- orthorhombic La2SnO5(100) surface in Pbam, No. 55, 9.8 Å thick film: HISS theoretical VBM–CBM gap 4.4 eV
- rhombohedral AlNbC2(11-20) surface in R-3m, No. 166, 9.3 Å thick film: DFT (PBEsol) theoretical VBM–CBM gap 0.0 eV
- tetragonal Cs2NaLiSe2 in P-4m2, No. 115: B3LYP theoretical VBM–CBM gap 3.8 eV
- CaMnF6 in C2/m, (010) surface, 14.3 Å film: DFT-LDA theoretical VBM–CBM gap 0.8 eV
- monoclinic Sr4Ca3Zn2 in C2/m, No. 12: HSE06 hybrid DFT theoretical VBM–CBM gap 0.0 eV
- monoclinic Zr2Ti3RuN6 in C2/m, No. 12: r2SCAN meta-GGA theoretical VBM–CBM gap 0.0 eV
- trigonal AlNbCN(11-20) surface in P3m1, No. 156, 6.4 Å thick film: HSE06 hybrid DFT theoretical VBM–CBM gap 0.9 eV
- monoclinic Y5Ir2 in C2/c, No. 15: HSE06 hybrid DFT theoretical VBM–CBM gap 0.0 eV
- trigonal CsLiTiF6(11-20) surface in P312, No. 149, 10.6 Å thick film: N12-SX theoretical VBM–CBM gap 4.3 eV
- rhombohedral Sc4PtNi3(11-20) surface in R-3m, No. 166, 8.9 Å thick film: r²SCAN+rVV10 theoretical VBM–CBM gap 0.0 eV
- tetragonal Pt3Ni5(110) surface in P4/mmm, No. 123, 5.6 Å thick film: HSE06 hybrid DFT theoretical VBM–CBM gap 0.0 eV
- Ca3Pd2Ag in P4/mmm, (110) surface, 10.0 Å film: optB86b-vdW theoretical VBM–CBM gap 0.0 eV
- Rb2N3I in P4/mbm, (100) surface, 6.2 Å film: HSE06 hybrid DFT theoretical VBM–CBM gap 4.8 eV
- hexagonal Al2C in P6_3/mmc, No. 194: rVV10 theoretical VBM–CBM gap 0.0 eV
- rhombohedral SnGeO3 in R-3, No. 148, ultrathin sheet, 1 layer thick: HSE06 hybrid DFT theoretical VBM–CBM gap 4.7 eV
- tetragonal HfTe4 in P4/mcc, No. 124: v2-sregTM theoretical VBM–CBM gap 0.0 eV
- orthorhombic Mn6Ga5Al in Cmmm, No. 65: r2SCAN meta-GGA theoretical VBM–CBM gap 0.0 eV
- hexagonal PtTe2 in P6_3mc, No. 186: HISS+SOC theoretical VBM–CBM gap 0.0 eV; vs measured: PtTe2 (layered 1T, P-3m1): band gap 0.5 eV (monolayer, scanning tunneling spectroscopy)
- monoclinic Cd5SSeTe3 in Cm, No. 8: HSE06 hybrid DFT theoretical VBM–CBM gap 1.2 eV
- zircon-type LuVO4(100) surface in I4_1/amd, No. 141, 7.0 Å thick film: HSE06 hybrid DFT theoretical VBM–CBM gap 4.8 eV; vs measured: bulk LuVO4 (I41/amd): band gap 3.8 eV (single crystal)
- SrNi2Ga2, (101)-oriented film, ≈12-Å-thick layer, indices in the ordered crystal's lattice basis: HISS+SOC theoretical VBM–CBM gap 0.0 eV
- rhombohedral B2PSb(11-20) surface in R3m, No. 160, 6.9 Å thick film: HSE06 hybrid DFT theoretical VBM–CBM gap 1.0 eV
- Zr2TiS6 in C2/m: r²SCAN+D3(BJ) theoretical VBM–CBM gap 0.7 eV
- orthorhombic Ag2SnTe3 in Fdd2, No. 43: HISS theoretical VBM–CBM gap 0.5 eV; vs measured: Ag2SnTe3 (phase not stated): band gap 0.08 eV (thermal gap, transport)
- Hf2Ti3MoSi4 in Pm: DFT-LDA theoretical VBM–CBM gap 0.0 eV
- rhombohedral Sc4IrCo2(0001) surface in R-3m, No. 166, 14.2 Å thick film: HSE06 hybrid DFT theoretical VBM–CBM gap 0.0 eV
- ZrTi2In5 in I4/mmm, (100) surface, 10.6 Å film: DFT (PBEsol) theoretical VBM–CBM gap 0.0 eV
- PuRh3 in Pm-3m, (111) surface, 11.4 Å film: SCAN+rVV10 theoretical VBM–CBM gap 0.0 eV; vs measured: bulk PuRh3 (AuCu3 type, Pm-3m): band gap 0 eV (metallic, no gap)
- tetragonal MgAgCu2(100) surface in I4/mmm, No. 139, 3.8 Å thick film: HSE06 hybrid DFT theoretical VBM–CBM gap 0.0 eV
- trigonal TaTi2C3(10-10) surface in P-3m1, No. 164, 10.7 Å thick film: DFT (PBEsol) theoretical VBM–CBM gap 0.0 eV
- Ta3Ag2, (110) film, about 7 Å thick, with Cd for the outermost Ag: HSE06 hybrid DFT theoretical VBM–CBM gap 0.0 eV
- tetragonal Ag2TlAlS4 in I-4, No. 82: r²SCAN+D3(BJ) theoretical VBM–CBM gap 0.9 eV